First-principles data

fluorite-type In₂Au, P = 2 GPa by PBEsol → D(E) averaged from about 0.2 eV below to about 0.2 eV above EF 0.336 states/eV per atom, average Fermi velocity 11.57 10⁵ m/s, Drude ħω_p (rms average over x, y and z) 7.520 eV, mean ρ0 × λ over crystal directions 10.91 10⁻¹⁶ Ω m²
epsilon-TiH2 (I4/mmm) by LDA (remark: doubtful) → average Fermi velocity 2.454 10⁵ m/s
ordered In₀.₅Al₀.₅N (R3m) by r2SCAN+D4 → harmonic mean of the directional hole effective masses 0.425 m_0
α-Ga by revPBE → D(E) averaged from about 0.2 eV below to about 0.2 eV above EF 0.204 states/eV per atom
zinc-blende GaAs (F-43m), -1.5% biaxial strain in the (111) plane by GW (G₀W₀@LDA) → calculated VBM–CBM gap 1.10 eV [experimental value: unstrained GaAs (F-43m): band gap = 1.42 eV (300 K, bulk)]
famatinite Cu₃SbS₄, P = 12 GPa by PET-MAD-S 1.6 (machine-learned potential) → V/N 17.2 Å³ per atom [experimental value: Cu3SbS4 (I-42m) at ambient pressure: volume = 19.49 Å³/atom (diffraction)]
rock-salt BaS (Fm-3m), -0.5% biaxial strain in the (001) plane by PBEsol → harmonic mean of the directional hole effective masses 0.543 m_0, Voigt–Reuss–Hill shear modulus 26.40 GPa, Young's modulus E in the Hill approximation 67.01 GPa, E_strain 0.677 meV per atom, average of the two in-plane principal stresses (tension taken as positive) -0.601 GPa
TlI (Fm3̄m) by PBEsol (remark: doubtful) → Grüneisen constant γ at 300 K 1.932 [experimental value: TlI (orthorhombic, Cmcm): Grüneisen parameter = 3.27 (macroscopic)]